Calculated properties

Compound  Symmetry  System  Functional  Remark  Theoretical VBM–CBM gap [eV]  measured
monoclinic Ti3SiSe8  C2/m, monoclinic  -  HSE  -  0.00  -
monoclinic Li2O3  C2/m, monoclinic  -  LAK  -  0.00  -
Ga5Al3N8  Cm  Cm order with 50% unlike pairs  GGA-PBEsol  -  2.63  -
W2SSe3  -  sheet, +3% uniaxial strain in its plane, at right angles to a shortest lattice vector, other dimensions held  PW91  -  1.38  -
GeSnO4  Cmmm  -  GW (G0W0 from PBE)  -  2.24  -
trigonal Ga6P5As  P3m1, trigonal  -  PBE+D3  -  1.13  -
WFe  Cmmm  -  GGA-PBEsol  -  0.00  -
InScAl2Se6  Cm  -  DFT-LDA  -  0.80  -
rhombohedral CaZn3O4  R3m, rhombohedral  -  r2SCAN0  -  3.64  -
PtSe2  -  sheet  GGA-PBE  -  1.37  -
orthorhombic ordered PbHf0.5Ti0.5O3  Pmm2, orthorhombic  -  B3LYP  -  3.97  -
BaCaSn2O6  P4/mmm  -  LAK  -  2.42  -
orthorhombic Ga3PSb2  F222, orthorhombic  -  B3LYP  -  0.90  -
SnGeN2  Ima2  +1% biaxial strain in the (001) plane, other dimensions held  PBE0@PBE  doubtful: the step to a band edge, which was taken from another method's bands, may not hold here  2.21  -
sinoite (disilicon dinitride oxide)  -  -  PBEsol+D3(BJ)  -  5.09  -
orthorhombic MnFePtCo5  Pmmm, orthorhombic  [001] axis strained by -3.6%, remaining dimensions unchanged  GGA-PBEsol  -  0.00  -
paraelectric lithium tantalate  -  -  HSE06@PBE  -  5.10  LiTaO3 (R3c): band gap 4.6 eV
orthorhombic PbHfSi2O8  Imm2, orthorhombic  -  HSE06@PBE  -  3.18  -
cubic tin diselenide  Fd-3m, cubic  -  PBEsol+SOC  doubtful: the gap is so narrow that the bands may be crossed or inverted  0.10  SnSe2 (P-3m1): band gap 1.23 eV (piezoreflectance and absorption)
cubic lead zirconate  -  optimized from Pm-3m input geometry  GGA-PBEsol  -  2.30  -
monoclinic ordered Ge0.5Si0.5O2  P2, monoclinic  lattice parameters set to SnSiO4 values  HSE06@PBE  -  5.48  -
trigonal ordered Ga0.5Al0.5N  P3m1, trigonal  under biaxial strain of +1% in the (11-20) plane  GGA-PBEsol  -  2.65  -
Mg2CdWTe6  Pmmn  -  SCAN  -  0.00  -
scheelite-type NaO4I  I41/a  +3% biaxial strain in the (001) plane  DFT-LDA  -  1.77  -
tetragonal cerium vanadate  I41/amd, tetragonal  under biaxial strain of +0.8% in the (100) plane  GGA-PBE  -  0.00  unstrained CeVO4 (I41/amd): band gap 1.8 eV (powder, diffuse reflectance)
tetragonal ordered Mg0.2Zn0.8O  I-4m2, tetragonal  under biaxial strain of +2% in the (110) plane  WC  -  1.05  Mg0.2Zn0.8O (alloy, wurtzite, P63mc): optical gap 3.75 eV (film, 300 K, nominal composition, Mg fraction 0.1725 by EDX, Tauc plot of absorption)
Mg3P2  Pn-3m  +1.5% biaxial strain in the (111) plane  GW (G0W0 from PBE)  -  1.54  unstrained Mg3P2 (Ia-3): band gap 1.6 eV (approximate value)
orthorhombic HfSnO4  Cmmm, orthorhombic  -  HSEsol  -  3.74  -
InAl2Sb3  I-4m2  -  GW (G0W0 from PBEsol)  -  1.44  -
orthorhombic ordered CsPbCl1.5Br1.5  Pmmm, orthorhombic  -  HSE06@PBE  -  2.08  CsPbCl1.5Br1.5 (alloy, Pnma): band gap 2.72 eV
Sr3SbCl3  Pm-3m  -  HSE03  -  2.15  -
1T-hafnium disulfide  P-3m1, trigonal  under biaxial strain of +3% in the (0001) plane  PBE+D3(BJ)  -  1.02  unstrained HfS2 (P-3m1): band gap 2.06 eV (20 K, transmittance and thermoreflectance)